Computed values

## MgSnPbBr6 in P312
LDA+SOC results
remark: doubtful: it includes the strain energy of another functional's geometry
energy of formation: -1.25 eV per atom

## monoclinic Li2ZrO3 in C2/c
SevenNet-0 (machine-learned potential) results
energy of formation: -2.71 eV per atom
lab value: formation enthalpy -1762.3 kJ/mol (298 K)

## sulvanite-type copper tantalum selenide
DFT (LDA) results
remark: doubtful: it includes the strain energy of another functional's geometry
energy of formation: -0.42 eV per atom

## BiSbTe3 in R3m
r²SCAN+D4 results
remark: doubtful: it includes the strain energy of another functional's geometry
energy of formation: -0.19 eV per atom

## SiC (silicon carbide) in Ama2
DFT (PBEsol) results
energy of formation: 0.72 eV per atom
lab value: SiC (3C, F-43m): formation enthalpy -62.7 kJ/mol (298 K)

## BiVP2Br2 in Pm
PBE+D3(BJ) results
energy of formation: -0.26 eV per atom

## PbSiGe2 in R3m
DFT (PBE) results
remark: doubtful: it includes the strain energy of another functional's geometry
energy of formation: 0.26 eV per atom

## Co2PBr in P-6m2
DFT (PBEsol) results
energy of formation: -0.23 eV per atom

## γ-TiAl in P4/mmm
DFT (PBEsol) results
remark: doubtful: it includes the strain energy of another functional's geometry
energy of formation: -0.41 eV per atom
lab value: formation enthalpy -72.7 kJ/mol

## CsRbSnCl6 in F-43m
DFT (LDA) results
remark: doubtful: it includes the strain energy of another functional's geometry
energy of formation: -1.71 eV per atom

## Cd5S2SeTe2 in R3m
DFT (PBEsol) results
energy of formation: -0.47 eV per atom

## TaW2MoP4 in Pmm2
DFT (PBE) results
energy of formation: -0.61 eV per atom

## Mg4Se3S in Pm-3m
DFT (PBE) results
energy of formation: -1.28 eV per atom

## RuCoAl2 in P2_1
PET-OMat-S (machine-learned potential) results
energy of formation: -0.43 eV per atom

## PdSeS in P21/c
DFT (PBEsol) results
energy of formation: -0.29 eV per atom

## CoPdNi6Ge4Si4 in Cm
rSCAN results
remark: doubtful: it includes the strain energy of another functional's geometry
energy of formation: -0.35 eV per atom

## Mg2GeSiO6 in R3
WC results
remark: doubtful: it includes the strain energy of another functional's geometry
energy of formation: -2.50 eV per atom

## HfNF in Pmn2_1
DFT (PBEsol) results
remark: doubtful: it includes the strain energy of another functional's geometry
energy of formation: -2.52 eV per atom

## CuZnCdScS4 in I-4
PET-OMat-S+D3(BJ) (machine-learned potential) results
energy of formation: -0.98 eV per atom

## MoSn2 in P6_222
optB88-vdW results
remark: doubtful: it includes the strain energy of another functional's geometry
energy of formation: 0.24 eV per atom

## CsSeO4 in I4_1/amd
PBE+D3(BJ) results
remark: doubtful: it includes the strain energy of another functional's geometry
energy of formation: -0.89 eV per atom

## CdScInO4 in R3m
DFT (LDA) results
remark: doubtful: it includes the strain energy of another functional's geometry
energy of formation: -2.37 eV per atom

## Na2ReBr6 (sodium hexabromorhenate), isolated sheet
DFT (PBE) results
remark: doubtful: it includes the strain energy of another functional's geometry
energy of formation: -0.95 eV per atom

## Pt2STe3 in P3m1
DFT (LDA) results
remark: doubtful: it includes the strain energy of another functional's geometry
energy of formation: -0.36 eV per atom

## InGaAlAsSb2 in C222
DFT (LDA) results
remark: doubtful: it includes the strain energy of another functional's geometry
energy of formation: 0.03 eV per atom

## KAgAlF5 in Pmmm
DFT (PBE) results
energy of formation: -2.69 eV per atom

## Si7CGe6 in Cm
LAK results
remark: doubtful: it includes the strain energy of another functional's geometry
energy of formation: 0.19 eV per atom

## NaLaOSe in R3m
RPBE results
remark: doubtful: it includes the strain energy of another functional's geometry
energy of formation: -2.03 eV per atom

## As2S3 (arsenic(III) sulfide) in P-1
PET-MAD-S 1.6+D3(BJ) (machine-learned potential) results
energy of formation: -0.24 eV per atom
lab value: As2S3 (α, orpiment, P21/c): formation enthalpy -85.8 kJ/mol (298.15 K)

## CdZn2S2Se in Imm2
SevenNet-0 (machine-learned potential) results
energy of formation: -0.72 eV per atom

## Al5PSbAs3 in Cm
DFT (PBEsol) results
energy of formation: -0.38 eV per atom

## GaAlNP in R3m
rSCAN results
energy of formation: -0.63 eV per atom